Simulation summary

AlInB6N4P4 (Pm); optB88-vdW (remark: doubtful: it includes the strain energy of another functional's geometry); InB3N2P2–AlB3N2P2 mixing energy (P21/m endmembers as reference): 20.40 meV/atom
Al4SbAs2P (P-42m, #111); PBEsol; B0: 70 GPa
WMoSe4 (Pmma); PET-OMat-S (machine-learned potential) (remark: doubtful: it includes the strain energy of another functional's geometry); formation energy: -0.60 eV/atom
Ba2AlAs, (010)-oriented slab, about 8 Å thick (on the ordered crystal's own axes), with Sn for the outermost Al; PBE; workfunction: 3.13 eV
ThGe2 (Cmmm, #65); r2SCAN; electronic density of states near the Fermi level (within about 0.2 eV): 0.332 states/eV per atom
HfNbS4, neutral S-site vacancy (V_S) (next to 2 Hf and 1 Nb) in a sheet, under +1% of biaxial strain in its plane, 36-atom cell, from the pure elements; SevenNet-l3i5 (machine-learned potential) (remark: doubtful); ΔEf: 2.51 eV
ordered Ga0.5Al0.5N (R-3m, #166), (11-20) surface plane, 8.8 Å film; HSE06@PBE; calculated direct band gap: 1.548 eV
Ag3Sn (Pmmn, #59), (1 0 0) surface plane, 9.6 Å film; PBEsol; electronic density of states near the Fermi level (within about 0.2 eV): 0.268 states/eV per atom
β-Si3N4, O atom occupying a N lattice site (O_N) (site 1 of 2), 1 in 16; PBEsol (remark: doubtful: it includes the strain energy of another functional's geometry); substitution energy E_sub: 1.17 eV
LiC (Immm, #71), (0 1 0) surface plane, 16.9 Å film; PBEsol; EA: 3.59 eV
MgO, (1 1 0) surface plane, 12.0 Å film; PBE0@PBE; calculated VBM–CBM gap: 4.37 eV; vs experiment: bulk MgO (cubic, Fm-3m): band gap 7.5 eV
RhGe (Pnma, #62); PBE; lattice constant a: 5.711 angstrom; unit-cell edge length b: 3.357 angstrom; c: 6.484 angstrom; ρ: 9.379 g/cm^3; mean nearest-neighbour (NN) spacing: 2.495 angstrom; minimum distance between any two atoms: 2.495 angstrom; vs experiment: a = 5.704, b = 3.215, c = 6.504 Å (orthorhombic MnP-type, Pnma setting, single crystal X-ray diffraction, on the paper's own axes), density 9.7 g/cm³ (orthorhombic)
PtSSe (P21/m), neutral Se vacancy, 24-atom cell, from the pure elements; PET-OMAD-S (machine-learned potential) (remark: doubtful: it includes the strain energy of another functional's geometry); ΔEf: 2.11 eV
RbYS2 (R-3m, #166), (11-20) surface plane, 6.1 Å film; PBE; E_vac − E_VBM: 4.07 eV
Sn3ZnO4 (Pmm2); PBE+D3(BJ); lowest q = 0 optical phonon frequency ν_opt (minus sign if imaginary): 59.11 cm^-1; orientationally averaged electronic relative permittivity εr,∞: 7.304; n∞ (orientational average): 2.703
TiSnS4 (Imma, #74), (1 1 0) surface plane, 5.0 Å film; revTPSS; EA: 5.17 eV
Ca2ZnGeSi2 (Pmm2, #25); PW91; electronic density of states near the Fermi level (within about 0.4 eV): 0.334 states/eV per atom
CdI2-type CoO2, 2D slab, 3 layers; r2SCAN+D3(BJ); mean nearest-neighbour (NN) spacing: 1.857 angstrom; thickness d from the bottommost to the topmost atom: 10.49 angstrom; mean interlayer spacing ⟨d⟩: 4.311 angstrom
Pb2Cd2SSe3 (Pm, #6); r2SCAN (remark: doubtful: it includes the strain energy of another functional's geometry); formation energy: -0.66 eV/atom
Mg2SnS3 (P-3m1, #164), (10-10) surface plane, 13.1 Å film; optB86b-vdW (remark: doubtful: it includes the strain energy of another functional's geometry); γ_surf: 0.92 J m-2
3C-SiC (F-43m, #216); PBEsol; V/N: 10.4 Å^3/atom; vs experiment: volume 10.35 Å³/atom (diffraction)
α-Li2O, (1 1 1) surface plane, 10.6 Å film; HSE06@PBE; E_vac − E_VBM: 5.21 eV
AgCu3Ni2Sn2 (Pm, #6); r2SCAN; electronic density of states near the Fermi level (within about 0.4 eV): 0.429 states/eV per atom
TaW (Cmmm, #65), (0 1 0) surface plane, 6.9 Å film; vdW-DF-cx; electronic density of states near the Fermi level (within about 0.2 eV): 0.898 states/eV per atom